According to DFT-r2SCAN, Mn2CoSn (F-43m) (under uniaxial strain of +2.4% in the [111] direction) has a lattice constant a of 6.226 Å, a density of 7.919 g/cm³, a mean distance to the nearest neighbour of 2.668 Å, a shortest distance from Sn to its first shell of neighbours of 2.682 Å, a longest distance from Sn to its first shell of neighbours of 2.736 Å and a mean transverse strain of -0.688 %. In the lab, unstrained Mn2CoSn (F-43m) shows a = 6.059 Å (polycrystal, powder XRD). At the DFT-PBEsol level, Rb2PtSe2 (Immm) (constrained to the Rb2PtS2 lattice) shows a static permittivity of 8.5. At the r2SCAN+rVV10 level, Heusler Co2MnTi (Fm-3m) (remark: doubtful) shows a net moment of 1.25 μB per atom. At the MS0 level, CdGa4Sb4S (R3m) shows an energy of formation of -0.24 eV per atom.